DFT results

[HSE06+D3] copper fluoride CuF₂ in Cmc2₁: volume = 12.3 A^3/atom; vs measured: CuF2 (P21/c): volume 11.45 Å³/atom (diffraction)
[HSE06] TeSO₅ in P1̄: computed direct gap Eg^dir = 5.02 eV, computed band gap with SOC = 4.74 eV
[r2SCAN+rVV10] cesium potassium magnesium fluoride Cs₂K₃Mg₄F₁₃ in I4/mmm: net magnetization = 0.00 μ_B/atom
[r²SCAN] bismuth oxide Bi₁₃O₂₀ in P23, (111) surface plane (remark: may be polar): surface energy σ = 0.50 J/m^2
[r²SCAN] bismuth telluride BiTe in C2/m, (001) surface plane: work function φ = 5.14 eV
[r²SCAN] intermetallic Zr₃Co₃₉Ga₃₈ in P4/m: E_form = -0.19 eV atom⁻¹
[r2SCAN+rVV10] TaN₂H₂(011̄8) in R3m: surface energy σ = 1.38 J/m^2
[r2SCAN+rVV10] Mg5Zn7O12 in Pm: mass density = 4.55 g/cm3, signed distance to the hull of all other phases (positive above) = 52 meV/atom, energy of cohesion = 4.46 eV atom⁻¹
[r2SCAN+rVV10] In₂Te₂Se in Cc: incompressibility = 24 GPa
[r²SCAN] intermetallic NaTa₇W₆Bi₂ in P4/mmm: shear modulus μ = 42 GPa, modulus of elasticity = 114 GPa
[r2SCAN+rVV10] Ba2AgO3 in C2/m (remark: the magnetic order is undecided): maximum local magnetic moment = 0.35 μB, magnetic polarization J = 0.05 T, magnitude of the spin polarisation of the Fermi-level density of states = 28 %, energy gain of the FM state over the most stable alternative spin configuration = -1.3 meV per magnetic atom
[r²SCAN] zirconium tantalum silicide Zr₂TaSi₂ in P4/mbm: mass density = 7.91 g/cm3, signed distance to the hull of all other phases (positive above) = -12 meV/atom, energy of cohesion = 6.62 eV atom⁻¹, density of states at the Fermi level = 0.35 per eV per atom
[r²SCAN] NbO(AsO₄) in P4/n, (001) surface plane: ionisation energy = 9.30 eV
[r2SCAN+rVV10] Cd₂Ga₃As₃Se₂ in Imm2: computed VBM–CBM gap = 0.81 eV
[r²SCAN] ThCr2Si2-type LaCo₂P₂ in I4/mmm: computed VBM–CBM gap = 0.00 eV; vs measured: band gap 0 eV (a metal, no gap)
[r²SCAN] intermetallic Zr₅In₇Ga₅Sn₃(111) in F222: surface energy σ = 1.04 J/m^2
[HSE06] cesium molybdenum oxide Cs₂Mo₃O₁₀ in C2/c: computed VBM–CBM gap = 4.93 eV
[r²SCAN] Mg₂SnGeN₄ in I4̄: volume = 12.8 A^3/atom
[HSE06] scandium hafnium oxide Sc₄Hf₃O₁₂ in P1̄: computed VBM–CBM gap = 5.37 eV
[r²SCAN] CsCl-type ZrOs(210): surface energy σ = 2.77 J/m^2
[LDA] Zr7N8 in Fmm2: volume = 12.2 A^3/atom
[r²SCAN] CrB-type NbB: incompressibility = 273 GPa
[r2SCAN+rVV10] hafnium telluride HfTe₅ in Cmcm: minimum anti-site pair energy = 2.60 eV
[r²SCAN] chalcopyrite BeSiN₂(112): surface energy σ = 3.38 J/m^2
[r²SCAN] calcium aluminum oxide CaAl₂O₄ in Cmcm: computed direct gap Eg^dir = 5.36 eV
[r2SCAN+rVV10] BPSeS₂ in P1̄: E_form = -0.33 eV atom⁻¹
[HSE06] copper zinc titanium sulfide Cu₂ZnTiS₄ in P4̄2m: computed direct gap Eg^dir = 2.32 eV, mass density = 3.98 g/cm3, signed distance to the hull of all other phases (positive above) = 140 meV/atom
[r²SCAN] GaSbTe in Pnma: mass density = 5.33 g/cm3, signed distance to the hull of all other phases (positive above) = 123 meV/atom, energy of cohesion = 2.73 eV atom⁻¹
[r2SCAN+rVV10] barium lead sulfide BaPbS₂ in R3̄m: incompressibility = 53 GPa
[r2SCAN+rVV10] Li2BiTaO6 in R-3: E_form = -2.13 eV atom⁻¹
[r²SCAN] LiRhSiO₄(210) in Pnma: surface energy σ = 1.54 J/m^2
[r²SCAN] Sc₂AsP in R3̄m: mass density = 4.14 g/cm3, signed distance to the hull of all other phases (positive above) = 3 meV/atom, energy of cohesion = 5.22 eV atom⁻¹, density of states at the Fermi level = 0.11 per eV per atom